Formula; Space group; Method; Volume per atom [Å³/atom]; measured
lanthanum bismuth telluride (La₂BiTe₅); No. 38; r²SCAN+rVV10; 32.8; -
Zn₂Si₂BiAs₃; No. 5; DFT-HSE06; 23.6; -
Sc2Ni3Si; R-3m; DFT-r2SCAN; 13.6; -
cesium bismuth oxide (Cs₂Bi₂O₅); No. 1; DFT-HSE06; 23.6; -
SrGaSbO₅; No. 15; DFT-r2SCAN; 13.4; -
copper tin oxide (Cu₂SnO₃); No. 36; DFT-r2SCAN; 13.9; -
zircon scandium vanadate; -; DFT-r2SCAN; 11.7; volume = 11.72 Å³/atom (diffraction)
Zn(N3)2; C2; DFT-HSE06; 15.1; -
thallium indium gallium telluride (Tl₂InGaTe₄); No. 121; r²SCAN+rVV10; 31.8; -
zinc silicon nitride; No. 122; DFT-r2SCAN; 10.2; -
CePtGa₄ intermetallic; No. 63; DFT-r2SCAN; 18.9; -
Ta₃NbW intermetallic; No. 107; DFT-r2SCAN; 17.5; -